Calculations on IrAl₂ in Fm-3m with LDA yield a computed band gap of 0.00 eV. Calculations on PdTeSe in P2₁/c (+1.6% [010] uniaxial strain, lateral dimensions fixed) with r2SCAN+rVV10 yield a computed band gap of 0.00 eV. Measurements on SnS2 (P-3m1) find a band gap of 2.17 eV. With HSE06+D3(BJ), we obtain for 2H-SnS₂ a computed band gap of 2.23 eV. With HSEsol, we obtain for Ca₂Co₂O₅ in Ima2 (remark: not the ground state) a computed band gap of 0.00 eV. Calculations on Pd₂Al in I4/mmm with LDA yield a computed band gap of 0.00 eV. Calculations on AgAuSn in F-43m with LDA yield a computed band gap of 0.00 eV. Calculations on GeSi5 in I-4m2 (-2.4% uniaxial strain along [001], other dimensions held) with HSE06 yield a computed band gap of 0.83 eV. With evGW0@PBEsol, we obtain for Sc₂InN₃ in I4/mmm ((001) plane strained biaxially by +1.5%) a computed band gap of 1.77 eV. As measured, ZnV2O6 (C2/m) has a band gap of 2.09 eV (powder, diffuse reflectance). With SOGGA, we obtain for ZnV₂O₆ in Amm2 a computed band gap of 1.47 eV. Calculations on AuInTe4 in C2/m (-3% biaxial strain in the (001) plane) with HSE06 yield a computed band gap of 0.00 eV. Calculations on In₂AlPSb₂ in I-4m2 (fixed In₂GaPSb₂ cell) with r2SCAN yield a computed band gap of 0.63 eV. In experiments on BiNbO4 (phase not stated), the band gap is 3.5 eV. With HSE06, we obtain for BiNbO₄ in Cm a computed band gap of 3.92 eV. Calculations on TiTa4Mo in C2/m with WC yield a computed band gap of 0.00 eV. Calculations on ScRhNi2 in P4/mmm (on the lattice of ScRhPt2) with HSE06 yield a computed band gap of 0.00 eV. Calculations on GeSbSe₃ in R-3 with HSE06+D3(BJ) yield a computed band gap of 0.39 eV. Calculations on ZrMoSe₃Te in P3m1 (external pressure of 4 GPa) with LDA yield a computed band gap of 0.00 eV. Calculations on NbW5 in P-1 with HISS+SOC yield a computed band gap of 0.00 eV. In the lab, MnSb2O6 (P321) shows a band gap of 1.78 eV (nanostructure, photoacoustic spectroscopy). With HSE06, we obtain for MnSb₂O₆ in P-31m a computed band gap of 2.68 eV. Calculations on LiFeF₄ in Cmmm (uniaxial strain ε = +1.6% along [100]) with r2SCANh yield a computed band gap of 3.77 eV. Experiment gives SbSBr (Pnma) a band gap of 2.22 eV. Calculations on SbSBr in P3m1 with HSE06+D3(BJ) yield a computed band gap of 1.81 eV. Calculations on Ta₂Nb₂CN in P-3m1 with vdW-DF3-opt1 yield a computed band gap of 0.00 eV. Experiment gives Te (P3221) a band gap of 0.33 eV. Calculations on Te in Cmmm with HSEsol yield a computed band gap of 0.00 eV. Calculations on Nb2RuMo in C2/m with PBEsol yield a computed band gap of 0.00 eV. With mBEEF, we obtain for Ta2InAl in I-4m2 (on the lattice of Zr2InAl) a computed band gap of 0.00 eV.